DFT-HSE06 run on NaHgPO4 [Cmcm], S substituting for O (site 2 of 2), 1 in 16 finished: calculated widest DOS gap near the Fermi level EF = 2.229 eV, calculated energy of the lowest unoccupied state relative to the highest occupied state = 2.229 eV
DFT-HSE06 run on Ga6AlP3As4 [#44] finished: calculated widest DOS gap near the Fermi level EF = 2.011 eV, calculated energy of the lowest unoccupied state relative to the highest occupied state = 2.011 eV
HISS run on Sc3InS6 [R3], As substituting for S (site 2 of 2), 16.7% As finished: calculated widest DOS gap near the Fermi level EF = 1.077 eV, calculated energy of the lowest unoccupied state relative to the highest occupied state = 1.077 eV, total magnetization of the cell = 1 Bohr magnetons, highest spin magnetic moment among all atomic sites = 0.474 Bohr magnetons
DFT-HSE06 run on BaSr2S3 [#71], Lu substituting for Sr, 1 out of 10 finished: calculated widest DOS gap near the Fermi level EF = 3.151 eV, calculated energy of the lowest unoccupied state relative to the highest occupied state = 0.000 eV
r2SCAN+D3(BJ)-ATM run on MgZrTiO5 [#8], neutral Zr vacancy (site 2 of 2), 48-atom host supercell finished: calculated widest DOS gap near the Fermi level EF = 1.697 eV, calculated energy of the lowest unoccupied state relative to the highest occupied state = 1.126 eV
r2SCAN+rVV10 run on CZTS [#121], Se substituting for Zn, 1 out of 4 finished: calculated widest DOS gap near the Fermi level EF = 0.429 eV, calculated energy of the lowest unoccupied state relative to the highest occupied state = 0.429 eV
HSE03 run on LiLa2FeO6 [#148] (remark: not the ground state) finished: calculated widest DOS gap near the Fermi level EF = 2.409 eV, calculated energy of the lowest unoccupied state relative to the highest occupied state = 2.409 eV, highest spin magnetic moment among all atomic sites = 2.711 Bohr magnetons
GAM run on Ruddlesden-Popper strontium orthotitanate finished: calculated widest DOS gap near the Fermi level EF = 1.993 eV, calculated energy of the lowest unoccupied state relative to the highest occupied state = 1.993 eV; vs lab value: band gap = 3.52 eV (powder, 295 K, diffuse reflectance)
DFT-r2SCAN run on Bi2Sb4Te9 [#156] finished: calculated widest DOS gap near the Fermi level EF = 0.420 eV, calculated energy of the lowest unoccupied state relative to the highest occupied state = 0.420 eV
DFT-HSE06 run on monoclinic indium vanadate [#12], C substituting for O (site 4 of 5), 1 out of 16 finished: calculated widest DOS gap near the Fermi level EF = 2.665 eV, calculated energy of the lowest unoccupied state relative to the highest occupied state = 2.665 eV, total magnetization of the cell = 2 Bohr magnetons
r2SCAN0 run on Al5PAs2Sb2 [#160], neutral Sb-on-As antisite (site 1 of 2), 70-atom host supercell finished: calculated widest DOS gap near the Fermi level EF = 2.275 eV, calculated energy of the lowest unoccupied state relative to the highest occupied state = 2.275 eV
r2SCAN+D4 run on Rb2LiGaF6 [#166], Cd substituting for Ga (site 2 of 2), 1 out of 4 finished: calculated widest DOS gap near the Fermi level EF = 6.325 eV, calculated energy of the lowest unoccupied state relative to the highest occupied state = 0.000 eV
DFT-HSE06 run on ordered In0.6Ga0.4P [#5], neutral Ga-on-P antisite (site 3 of 3), 30-atom host supercell finished: calculated widest DOS gap near the Fermi level EF = 1.206 eV, calculated energy of the lowest unoccupied state relative to the highest occupied state = 0.000 eV
TASK run on Cd3Zn2S4Te [#44] finished: calculated widest DOS gap near the Fermi level EF = 1.740 eV, calculated energy of the lowest unoccupied state relative to the highest occupied state = 1.740 eV
DFT-HSE06 run on tin disulfide [#141], Ir substituting for Sn, 1 out of 8 (remark: doubtful: a hybrid seldom loses a moment, so this one has probably kept a false state from its start) finished: calculated widest DOS gap near the Fermi level EF = 1.776 eV, calculated energy of the lowest unoccupied state relative to the highest occupied state = 0.000 eV, total magnetization of the cell = 0.000 Bohr magnetons, highest spin magnetic moment among all atomic sites = 0.000 Bohr magnetons; vs lab value: undoped SnS2 (CdI2 type, P-3m1): band gap = 2.22 eV (single crystal, 300 K, indirect, allowed transitions, optical absorption)
HSE06+D3(BJ) run on BaP2O4H4 [#68] finished: calculated widest DOS gap near the Fermi level EF = 6.452 eV, calculated energy of the lowest unoccupied state relative to the highest occupied state = 6.452 eV